Calculations on BiKCs2 (F-43m, cubic) with r²SCAN yield a formation energy from the elements of -0.51 eV/atom. Calculations on cesium hexachloroniobate(V) (P-31c, trigonal) with PBE yield a formation energy from the elements of -1.56 eV/atom. With r²SCAN, we obtain for CaAl2ThO6 (I-42m) a formation energy from the elements of -3.55 eV/atom. Calculations on Pt3Mg2Tl2Se6 (R-3m, rhombohedral) with r2SCAN+rVV10 yield a formation energy from the elements of -0.78 eV/atom. With PBE, we obtain for Rh2LiSbO6 (P312, trigonal) a formation energy from the elements of -1.14 eV/atom. Calculations on ZnBe4Li (F-43m, cubic) with r²SCAN yield a formation energy from the elements of -0.02 eV/atom. With r²SCAN, we obtain for Ni2Mn2MgGe2 (P-4m2, tetragonal) a formation energy from the elements of -0.22 eV/atom. Calculations on ZrTcB4 (Cmmm) with r²SCAN yield a formation energy from the elements of -0.67 eV/atom. Calculations on LiV3O12Te2 (P-1, triclinic) with r²SCAN yield a formation energy from the elements of -2.03 eV/atom. Calculations on NbZrGdB6 (P63/mmc, hexagonal) with r²SCAN yield a formation energy from the elements of -0.79 eV/atom. Calculations on N4H9I3 (R3m, rhombohedral) with r2SCAN+D4 yield a formation energy from the elements of -0.10 eV/atom. With r2SCAN+rVV10, we obtain for VSI (P21/m, monoclinic) a formation energy from the elements of -0.98 eV/atom. When AlSb (F-43m) is measured, the formation enthalpy is -50.4 kJ/mol (298 K, tabulated standard enthalpy). With PBE, we obtain for aluminum antimonide (Pa-3, cubic) a formation energy from the elements of -0.06 eV/atom. With r²SCAN, we obtain for PtGeTe (Pca21, orthorhombic) a formation energy from the elements of -0.49 eV/atom. Calculations on Cs3Rb3Au2N12 (C2/m, monoclinic) with r2SCAN+rVV10 yield a formation energy from the elements of -0.23 eV/atom. With r²SCAN, we obtain for Pb4TlCs3 (Pmmn, orthorhombic) a formation energy from the elements of -0.32 eV/atom. In experiments on RbBrCl2 (phase not stated), the formation enthalpy is -116.2 kcal/mol (298 K). Calculations on RbBrCl2 (I4/mcm, tetragonal) with r²SCAN yield a formation energy from the elements of -1.20 eV/atom. With PBE+U, we obtain for VHgCl4 (Imma, orthorhombic) a formation energy from the elements of -1.20 eV/atom. Measurements on FeCl3 (BiI3 type, R-3) find a formation enthalpy of -95.46 kcal/mol (298 K). With r2SCAN+rVV10, we obtain for ferric chloride (Cm, monoclinic) a formation energy from the elements of -1.11 eV/atom. Calculations on Mn2CoHgSe4 (Pmn21, orthorhombic) with r²SCAN yield a formation energy from the elements of -0.60 eV/atom. Calculations on gallium monoxide (P63/mmc, hexagonal) with r2SCAN+rVV10 yield a formation energy from the elements of -1.65 eV/atom. With PBE, we obtain for Ga2Ni2VTi (P63/mmc, hexagonal) a formation energy from the elements of -0.39 eV/atom. With r2SCAN+D4, we obtain for YTeI (C2/m, monoclinic) a formation energy from the elements of -1.64 eV/atom. With r2SCAN+rVV10, we obtain for inverse spinel magnesium indium sulfide (Imma, orthorhombic) a formation energy from the elements of -1.05 eV/atom.